crystal & symmetry & functional & result & measured \\
\hline
orthorhombic MgIrAuZn & Pmmm, No. 47 & r2SCAN & cell volume per atom 15.0 Å³ per atom & - \\
orthorhombic Y2Rh2ZnAl & Ibam, No. 72 & r2SCAN & width of the energy range where the principal components of Re ε differ in sign 0.00 eV; mean imaginary part of the interband dielectric function from 800 to 2500 nm 43 & - \\
Mg8ZnN6 & P63/mcm & HSE06 & calculated direct gap Eg^dir 2.18 eV; calculated band gap with SOC 2.17 eV & - \\
tetragonal Ba2SrSb2 & P4/mbm, No. 127 & r²SCAN+rVV10 & ε″ (interband, 3 eV) 11; ε″ (interband, 5 eV) 6.7 & - \\
orthorhombic Sr2La6Cu3TiO16 & Cmmm, No. 65 & r²SCAN+U & calculated direct gap Eg^dir 1.96 eV & - \\
monoclinic Sr2Ca2CuCo3O12 & Pm, No. 6 & r²SCAN+U & formation energy per atom -1.80 eV/atom & - \\
Cu2MnAl Heusler alloy & - & r2SCAN & shear modulus 53.9 GPa; E 142 GPa; Poisson ratio (ν) 0.32; crystallographic density Dx 6.74 g/cm³; incompressibility K 131 GPa; A^U 6.1 & shear modulus 50.9 GPa (300 K, Hill average of the elastic constants measured by Michelutti et al.), Young's modulus 132.2 GPa (300 K, Hill average of the elastic constants measured by Michelutti et al.), Poisson's ratio 0.3 (300 K, Hill average of the elastic constants measured by Michelutti et al.), density 6.55 g/cm³ (bcc, 298 K), bulk modulus 109.9 GPa (300 K, from the elastic constants measured by Michelutti et al.) \\
hexagonal Ti4GaSbN2 & P-6m2, No. 187 & r2SCAN & magnetization 0.049 T; spin polarization at the Fermi level 6 % & - \\
MnAu8In2 & Immm & r2SCAN & elastic tensor component C11 131 GPa; elastic tensor component C12 114 GPa; elastic tensor component C13 105 GPa; elastic tensor component C22 144 GPa; elastic tensor component C23 116 GPa; elastic tensor component C33 136 GPa & - \\
BaBi2 & P21/m & r²SCAN+rVV10 & N(EF) 0.12 per eV per atom & - \\
tetragonal Ti2MnFePt2Ga2 & P-4m2, No. 115 & r2SCAN & unscreened Drude plasma energy 2.49 eV; lowest of the three principal unscreened plasma energies 2.43 eV; energy of the lowest-lying plasmon 15.27 eV; absorptance averaged over the solar spectrum in the opaque limit 47 %; visible transmittance T_vis at a film thickness of 10 nm 21 %; width of the energy range where the principal components of Re ε differ in sign 0.00 eV & - \\
monoclinic AcWO4Br & C2/m, No. 12 & r2SCAN & effective mass of electrons at an angle of 2° to the crystallographic a axis 1.7 mₑ; electron effective mass along the b axis 2.0 mₑ; electron effective mass me* at 2° from the (001) normal 2.2 mₑ & - \\
orthorhombic W2RhPt & Pmm2, No. 25 & r2SCAN & intensity reflection coefficient at 450 nm 55 %; intensity reflection coefficient at 550 nm 54 %; intensity reflection coefficient at 633 nm 54 %; intensity reflection coefficient at 650 nm 55 % & - \\
tetragonal Mg2Rh5Si2As & P4/mbm, No. 127 & r2SCAN & mean imaginary part of the interband dielectric function from 800 to 2500 nm 36 & - \\
rhombohedral K4CePu3S8 & R-3m, No. 166 & r²SCAN+rVV10 & effective mass of electrons 21.00 mₑ & - \\
tetragonal RhGeO4 & I41md, No. 109 & r2SCAN & real permittivity ε′ at 633 nm 6.1; imaginary part of the dielectric constant at a wavelength of 633 nm 2.3 & - \\